With SevenNet-0 (machine-learned potential), we obtain for Sc2Ni6Ge (C2/m) a volume of 13.6 Å³/atom. Calculations on cubic Nb6RuPd (Pm-3, no. 200) with PET-OMat-S (machine-learned potential) yield a volume of 17.4 Å³/atom. Calculations on orthorhombic Au4CuGa (Cmmm, no. 65) with PET-MAD-S 1.6 (machine-learned potential) yield a volume of 16.2 Å³/atom. With r²SCAN, we obtain for beta-Mn-type Mo3Al2C a volume of 13.4 Å³/atom. With SevenNet-0 (machine-learned potential), we obtain for rhombohedral BaSbO3 (R-3, no. 148) a volume of 15.7 Å³/atom. With HSE06+D3, we obtain for Hf4ZrS8Te2 (C2/m) a volume of 25.3 Å³/atom. With GGA-PBEsol, we obtain for trigonal GeSi5C2 (P3m1, no. 156) a volume of 14.8 Å³/atom. Calculations on Hf2SSe3 (P2/m) with r2SCAN+D3(BJ) yield a volume of 24.6 Å³/atom. Calculations on orthorhombic Th2Al2C3 (Pnnm, no. 58) with r2SCAN+SOC yield a volume of 15.8 Å³/atom. Measurements on AgF (Fm-3m) find a volume of 14.89 Å³/atom (diffraction). With r²SCAN, we obtain for hexagonal silver monofluoride (P63/mmc, no. 194) a volume of 14.1 Å³/atom. With GGA-PBEsol, we obtain for triclinic Fe4P2O11 (P-1, no. 2) (remark: not the ground state) a volume of 10.5 Å³/atom. Calculations on Mn4AlGa3Ge4 (I4mm) with r²SCAN yield a volume of 15.1 Å³/atom. With GGA-PBEsol, we obtain for trigonal CoPt2Ni3 (P3m1, no. 156) a volume of 12.3 Å³/atom. With r²SCAN, we obtain for tetragonal CdIn2SiAs4 (I-42m, no. 121) a volume of 26.2 Å³/atom. With PET-OMat-S (machine-learned potential), we obtain for tetragonal Cs2Ba2AsSb (P4mm, no. 99) a volume of 50.7 Å³/atom. Calculations on tetragonal Hf2TiGe2 (P4/mbm, no. 127) with r²SCAN yield a volume of 17.9 Å³/atom. Calculations on Y2PoTe (P4/mmm) with optB86b-vdW yield a volume of 29.9 Å³/atom. Calculations on monoclinic Zn3Se2Te (Cc, no. 9) with Stillinger-Weber (force field) yield a volume of 24.7 Å³/atom. Calculations on monoclinic BaCu2InSe3S (Cm, no. 8) with GGA-PBEsol yield a volume of 23.7 Å³/atom. Calculations on orthorhombic CsNa2TaSe2S2 (Fmm2, no. 42) with HSE06 yield a volume of 31.5 Å³/atom. Calculations on monoclinic PdAu6In2 (C2/m, no. 12) with SevenNet-l3i5 (machine-learned potential) yield a volume of 18.6 Å³/atom. Measurements on UOs2 (Fd-3m) find a volume of 17.68 Å³/atom (diffraction). Calculations on hexagonal UOs2 (P63/mmc, no. 194) with MACE-MPA-0 (machine-learned potential) yield a volume of 17.7 Å³/atom. Calculations on orthorhombic Sc2Pd8Zn2In3Ga (Immm, no. 71) with r²SCAN yield a volume of 16.3 Å³/atom. Calculations on tetragonal Ta2NbO6 (P42/mnm, no. 136) with r²SCAN yield a volume of 11.8 Å³/atom.